Formula; Space group; System; measured; Functional; Remark; top zone-centre optical mode [cm⁻¹]
AlBNP; No. 187; -; -; LDA; without LO-TO splitting; 1054
HfMoN₂; No. 123; -; -; GGA-PBEsol; without LO-TO splitting; 494
3R-cuprous aluminate; -; -; highest zone-centre phonon = 767 cm⁻¹ (delafossite, powder, Raman spectroscopy); optB88-vdW; without LO-TO splitting; 728
AsGa₃PSb; No. 44; -; -; GGA-PBEsol; without LO-TO splitting; 332
rock-salt HfC; Fm-3m; -; -; SevenNet-0 (machine-learned potential); without LO-TO splitting; 358
Mo₃W₄; No. 69; -; -; PET-OMat-S (machine-learned potential); without LO-TO splitting; 236
KPb₂ScSe₆; No. 38; -; -; MACE-MPA-0 (machine-learned potential); without LO-TO splitting; 242
TaRuCo2; P4/mmm; -; -; MACE-MPA-0 (machine-learned potential); without LO-TO splitting; 189
GaLa₆Mg; No. 123; -; -; PET-OMAD-S (machine-learned potential); without LO-TO splitting; 181
Ge; P63/mmc; -; highest zone-centre phonon = 299 cm⁻¹ (4-layer polytype, powder, Raman); GGA-PBE; without LO-TO splitting; 105
FeBr2; P42/mnm; -; -; vdW-DF-C09; "not the ground state; without LO-TO splitting"; 212
Mg3ZnS4; Pm-3m; -2.25% biaxial strain in the (001) plane; -; GGA-PBEsol; without LO-TO splitting; 362
O₆SnSr₂Ti; No. 87; -; -; MACE-MPA-0 (machine-learned potential); without LO-TO splitting; 743
B11 AgTi; No. 129; uniaxially strained by +0.75% along [100]; -; PET-MAD-S 1.6 (machine-learned potential); without LO-TO splitting; 309
Ba2FeNbO6; P4/mmm; -; -; CHGNet 0.3.0 (machine-learned potential); without LO-TO splitting; 644
Al₂CS; No. 156; -; -; MACE-MPA-0 (machine-learned potential); without LO-TO splitting; 705